Simulation summary

Q: What does r2SCAN give for RbAcPdO3 in C2/m?
A: The average volume per atom is 18 Å³/atom.

Q: What does r2SCAN give for YPd5Sn2 in Immm?
A: The average volume per atom is 19 Å³/atom.

Task: estimate the r2SCAN result for Hf6WZn5 in Cmmm.
Answer: average volume per atom 18 Å³/atom

Q: What does r2SCAN give for Sc2Ni3Ga5 in Cmc21?
A: The average volume per atom is 15 Å³/atom.

Task: estimate the r2SCAN result for ZrNbFe4 in F-43m.
Answer: average volume per atom 14 Å³/atom

Q: What does r2SCAN give for WMoB in Fmmm?
A: The average volume per atom is 12 Å³/atom.

Q: What does r2SCAN give for LiPa2TaO8 in Cmmm?
A: The average volume per atom is 14 Å³/atom.

Task: estimate the r2SCAN result for La2P3 in R-3m.
Answer: average volume per atom 24 Å³/atom

Task: estimate the r2SCAN result for Lu3Au3Sb4 in I-43d.
Answer: average volume per atom 23 Å³/atom

Q: What does r2SCAN give for Mg2Pt3CuSi4 in P-4m2?
A: The average volume per atom is 16 Å³/atom.

Task: estimate the r2SCAN result for Sr2Mg7 in R-3m.
Answer: average volume per atom 29 Å³/atom

Task: estimate the r2SCAN result for ordered MgIn0.5Ga1.5 in C2/c.
Answer: average volume per atom 20 Å³/atom

Task: estimate the r2SCAN result for Ba3Sn4Bi in I4/mcm.
Answer: average volume per atom 36 Å³/atom

Q: What does r2SCAN give for SrCa in P4/nmm?
A: The average volume per atom is 50 Å³/atom.

Task: estimate the r2SCAN result for Sr8NiRh2 in P-1.
Answer: average volume per atom 39 Å³/atom

Task: estimate the r2SCAN+rVV10 result for La3HfBi5 in P63/mcm.
Answer: average volume per atom 30 Å³/atom
In experiments on it, the volume is 29.77 Å³/atom (293 K, diffraction).

Q: What does r2SCAN+rVV10 give for CaFeB in P4/nmm?
A: The average volume per atom is 18 Å³/atom.

Q: What does r2SCAN give for IrCu2Ga8 in C2/m?
A: The average volume per atom is 16 Å³/atom.

Q: What does r2SCAN give for Cs2RbRhF6 in Fm-3m?
A: The average volume per atom is 20 Å³/atom.

Task: estimate the r2SCAN result for Sr2Pt3Ga4Al in P-4m2.
Answer: average volume per atom 20 Å³/atom

Q: What does r2SCAN+rVV10 give for C10H12N2O8S2 in P-1?
A: The average volume per atom is 10 Å³/atom.
In the lab, C10H12N2O8S2 (P-1) shows a volume of 10.53 Å³/atom (diffraction).

Q: What does r2SCAN give for SrScPt2Ga4 in Amm2?
A: The average volume per atom is 19 Å³/atom.

Task: estimate the r2SCAN result for Rb2IrTe3O12 in C2/m.
Answer: average volume per atom 14 Å³/atom

Q: What does r2SCAN give for SrPdGe in P21/c?
A: The average volume per atom is 24 Å³/atom.